## Li2AgMnCl6 (space group P1, no. 1), neutral Cl interstitial, relative to the pure elements, supercell of 30 atoms
PBEsol results
energy of formation: 1.17 eV

## nickel tantalate (NiTa2O6) (space group P4_2/mnm, no. 136), Bi atom occupying a Ta lattice site, site fraction 1/8
LDA results
M_tot per cell: 8 μ_B
maximum local spin moment: 1.511 μ_B

## Ba4BiI5 (space group Immm, no. 71)
r2SCAN+SOC results
calculated direct band gap: 1.160 eV

## Cs2AgAuTe2 (space group P-6m2, no. 187)
revTPSS results
calculated energy band gap: 0.00 eV

## Co4PtNiAl2 (space group C2/m, no. 12), Sn atom occupying an Al lattice site, site fraction 1/8
MACE-MPA-0 (machine-learned potential) results
substitution energy E_sub: 1.37 eV

## MoNiP(010) surface (space group Pnma, no. 62), 10.9 Å thick layer
r2SCAN results
density of electronic states g(E) within roughly 0.2 eV on either side of the Fermi level: 0.558 states/eV per atom

## MgAgF4(001) surface (space group P2_1/c, no. 14), 8.1 Å thick layer
HSE12 results
work function Φ: 7.38 eV

## AuAsO3 (space group C2/m, no. 12)
HSE06 results
average electron effective mass: 0.35 m_e

## ZrRu3C (space group Pm-3m, no. 221), Ta atom occupying a Zr lattice site, site fraction 1/8
PBEsol results
density of electronic states g(E) within roughly 0.4 eV on either side of the Fermi level: 0.331 states/eV per atom

## CuCdAlS3 (space group Cm), neutral Cd vacancy, 36-atom cell
PBEsol results
remark: doubtful: the moment doesn't fit the electron count, so bands are partly filled on this k-mesh
M_tot per cell: 0.768 μ_B
maximum local spin moment: 0.072 μ_B

## TiNbCo4 (space group C2/m, no. 12), neutral N interstitial defect, 36-atom host supercell
r2SCAN results
density of electronic states g(E) within roughly 0.4 eV on either side of the Fermi level: 1.141 states/eV per atom

## TiTa2Fe3 (space group P4/mmm, no. 123)
AM05 results
density of electronic states g(E) within roughly 0.4 eV on either side of the Fermi level: 0.848 states/eV per atom
spin polarization near the Fermi level: 50.52 %
maximum local spin moment: 1.043 μ_B

## Ag5SF4(110) surface (space group I4/m, no. 87), 11.0 Å thick layer
r2SCAN results
work function Φ: 7.09 eV

## Cu2HgGeS2Se2(110) surface (space group Fmm2, no. 42), 11.2 Å thick layer
HSE06 results
E_vac − E_VBM: 5.64 eV

## SnPt4S3Se7 (space group P3m1, no. 156), Br atom occupying a S lattice site (site 2 of 3), site fraction 1/12
r2SCAN+D3(BJ) results
calculated largest gap near EF: 0.225 eV
calculated HOMO-LUMO energy gap ΔEHL: 0.000 eV

## VNi2Si3 (space group P-4m2, no. 115), neutral C interstitial defect, 24-atom host supercell
r2SCAN results
density of electronic states g(E) within roughly 0.4 eV on either side of the Fermi level: 0.490 states/eV per atom

## SnGeTe2 (space group Cmcm, no. 63)
mBEEF results
remark: doubtful: it includes the strain energy of another functional's geometry
formation energy from the elements: -0.04 eV per atom

## TaSn2S4Se2 (space group P-3m1, no. 164), neutral vacancy on the Ta sublattice, 36-atom host supercell
HSE12s results
density of electronic states g(E) within roughly 0.4 eV on either side of the Fermi level: 0.254 states/eV per atom

## SrCa5V4O14 (space group Amm2)
r2SCAN results
V/N: 11.5 A^3/atom

## CsBaIrH6 (space group F-43m, no. 216), neutral Ba interstitial, 72-atom host supercell
PBEsol results
M_tot per cell: 2 μ_B
maximum local spin moment: 0.061 μ_B

## Mg2Al2Se3Te2 (space group P-3m1), sheet, 2 layers
HSE06+D3 results
remark: doubtful: two programs disagree under rVV10
out-of-plane distance between the outermost atoms: 29.44 angstrom
average interlayer distance d: 16.56 angstrom

## PbSe2 (space group I4/mcm)
PBEsol results
lattice parameter a: 6.375 angstrom
c lattice constant: 7.738 angstrom
expt.: a = 6.427, c = 7.703 Å (powder X-ray diffraction)

## ZrWMoS6 (space group Cm, no. 8)
rVV10 results
V/N: 19.8 A^3/atom

## ZrSnSe4, 2D form
HSE06 results
calculated largest gap near EF: 1.581 eV
calculated HOMO-LUMO energy gap ΔEHL: 1.581 eV